Computed values

compound & symmetry & case & theory & remark & result & lab value \\
\hline
Ta5Ag3 & C2/m & - & PBEsol & - & electronic DOS in a window of about ±0.2 eV centered on the Fermi energy 0.847 states/eV per atom & - \\
YW4Cu3O12 & Im-3 & - & r²SCAN+rVV10 & - & electronic DOS in a window of about ±0.4 eV centered on the Fermi energy 0.441 states/eV per atom & - \\
Eu2O2S & P-3m1 & - & HSE06 & - & largest atomic spin magnetic moment 5.911 μ_B & - \\
LaY5As6 & C2/m & -2% biaxial strain in the (010) plane & r²SCAN & - & V/N 24.8 Å^3/atom & - \\
Cu3PSSe3 & Cm & - & HSE06 & - & calculated minimum direct band gap 1.554 eV; directional harmonic mean hole mass ⟨1/mh*⟩⁻¹ 0.372 mₑ & - \\
ZrTi2V6 & C2/m & - & optPBE-vdW & - & electronic DOS in a window of about ±0.2 eV centered on the Fermi energy 1.596 states/eV per atom & - \\
BClBrI & P2_1/m & (010) biaxial strain, ε∥ = +1%, ε⊥ = 0 & GW (G0W0@HSE06) & - & calculated band-gap energy 6.66 eV & - \\
CrAg3Te4 & P-42m & - & r²SCAN & - & net magnetic moment μ 0.17 μB/atom & - \\
Cs3SeO4F & I4/mcm & - & PBEsol & - & heat of formation -1.74 eV per atom & - \\
nickel carbodiimide & P6_3/mmc & - & r²SCAN & not the ground state; doubtful & theoretical density 4.442 g/cm3; average nearest-neighbor distance 1.440 Å; lattice constant a 3.051 Å; cell parameter along the c axis 9.157 Å; mean bond length between the Ni site and its 6 nearest neighbours 2.052 Å & a = 3.153, c = 9.272 Å (293 K, diffraction) \\
ScPt2Sn & Cmcm & - & r²SCAN & doubtful & electronic DOS in a window of about ±0.2 eV centered on the Fermi energy 0.368 states/eV per atom & - \\
LiC2Se2 & C2/m & - & r²SCAN & - & directional harmonic mean hole mass ⟨1/mh*⟩⁻¹ 0.552 mₑ & - \\